First-principles data

Q: What does PBEsol give for a Fe dopant on a Co site (Fe_Co) (next to 6 Co, 1 Ge and 6 Si) in Co4GeSi3 (#146) (1 in 16) (remark: doubtful)?
A: The substitutional energy is 0.26 eV.

Q: What does LDA give for a neutral Ge vacancy in LaCu2Ge2 (I4/mmm) (25-atom cell, from the pure elements) (remark: doubtful: it includes the strain energy of another functional's geometry)?
A: The defect formation energy is 2.54 eV.

Q: What does r2SCAN give for α-alumina (remark: doubtful: it includes the strain energy of another functional's geometry)?
A: The formation energy from the elements is -3.37 eV/atom.
When it is measured, the formation enthalpy is -1675 kJ/mol (corundum).

Task: estimate the PBEsol result for a C dopant on a N site (C_N) in cubic spinel germanium nitride (3.12% C).
Answer: net spin magnetization integrated over the cell 1 Bohr magnetons and maximum atom-resolved spin moment 0.227 Bohr magnetons

Task: estimate the PBEsol result for BiTlCl4(0 1 0) surface (#65) (10.1 Å film).
Answer: theoretical minimum direct energy gap 1.957 eV

Task: estimate the MACE-MPA-0 (machine-learned potential) result for InAlSc8N10 (#83).
Answer: transverse acoustic velocity vT in polycrystalline form 5.559 km/s and Debye temperature derived from elastic moduli 814.9 K

Q: What does PBE+D3(BJ) give for SnGeSeS3 (#1)?
A: The me* is 0.31 m_0.

Task: estimate the HSE06@PBE result for the (11-20) surface of Mg2AsI (R3m) (11.0 Å film).
Answer: ionization energy 5.39 eV

Task: estimate the LDA result for Zn at a substitutional site (Zn_Li) in hexagonal close-packed lithium (1 in 36).
Answer: electronic density of states near the Fermi level (within about 0.4 eV) 0.432 states/eV per atom

Q: What does r2SCAN give for a free-standing 2D crystal of hafnium ditelluride (#164) (3 layers)?
A: The electronic density of states near the Fermi level (within about 0.2 eV) is 0.212 states/eV per atom.

Q: What does PBE give for a Li dopant on an Au site (Li_Au) in Au2LaSi2 (#139) (1 in 10)?
A: The a-axis length is 4.362 Å, the unit-cell parameter c is 10.35 Å, the average distance from the dopant site to its 4 nearest neighbors is 2.621 Å and the relative change in volume per atom is -0.658 %.

Task: estimate the SevenNet-l3i5 (machine-learned potential) result for zinc-blende SiGe(1 1 0) surface (5.9 Å film, hydrogen-capped).
Answer: surface energy referenced to the bulk and molecular H2 0.279 J m-2

Q: What does LDA give for neutral Al on the Cu site (Al_Cu) in CuSb2AlTe5 (#156) (36-atom cell) (remark: doubtful: the average over energy may be far from the value at the Fermi level itself, and can even change the other way)?
A: The electronic density of states near the Fermi level (within about 0.4 eV) is 0.242 states/eV per atom.

Q: What does PET-OMat-S (machine-learned potential) give for IrNiSi2 (#31)?
A: The bulk modulus is 186 GPa.

Q: What does PBE give for bcc tungsten?
A: The electronic density of states near the Fermi level (within about 0.4 eV) is 0.478 states/eV per atom, the isotropically averaged Drude plasma energy is 7.417 eV and the direction-averaged ρλ is 8.542 10⁻¹⁶ Ω m².
Experimentally, it has a plasma energy of 6.4 eV. Experimentally, W (Im-3m) has a product of resistivity and mean free path of 10.1 10⁻¹⁶ Ω m² (film, by Fuchs' model, Fuchs-Sondheimer fit of resistivity against thickness).

Task: estimate the LDA result for a free-standing 2D crystal of SiSSe (remark: doubtful).
Answer: E_vac − E_CBM 5.43 eV

Q: What does PBEsol give for C substituting for N in Li4NH (C2/c) (1 in 4)?
A: The net spin magnetization integrated over the cell is 1 Bohr magnetons and the maximum atom-resolved spin moment is 0.455 Bohr magnetons.

Task: estimate the PBEsol result for hcp technetium(10-10) surface (#194) (9.4 Å film).
Answer: mean nearest-neighbour (NN) spacing 2.639 Å, z_max − z_min of the slab's atomic positions 7.631 Å and minimum nearest-neighbour distance 2.607 Å

Task: estimate the PBE result for a neutral vacancy on the Sc sublattice (V_Sc) (site 1 of 3) in B-type scandium oxide (30-atom cell).
Answer: maximum atom-resolved spin moment 0.610 Bohr magnetons

Q: What does LDA give for Y4P2S3 (P-6m2)?
A: The V/N is 23.3 Å3/atom.

Q: What does RPBE give for a Sb dopant on a Se site (Sb_Se) in Sn2SSe (#166) (1 in 7) (remark: doubtful: it includes the strain energy of another functional's geometry)?
A: The substitutional energy is 0.89 eV.

Task: estimate the PBE result for M-type lutetium tantalate(0 1 0) surface (5.4 Å film).
Answer: surface formation energy 1.31 J m-2

Q: What does optB88-vdW give for indium nitride(1 1 0) surface (#216) (5.3 Å film) (remark: doubtful: it includes the strain energy of another functional's geometry)?
A: The surface formation energy is 1.60 J m-2.

Task: estimate the LDA result for a neutral vacancy on the Al sublattice (V_Al) (site 1 of 4) in Al4Te2SeS (#156) (32-atom cell, from the pure elements).
Answer: defect formation energy 1.62 eV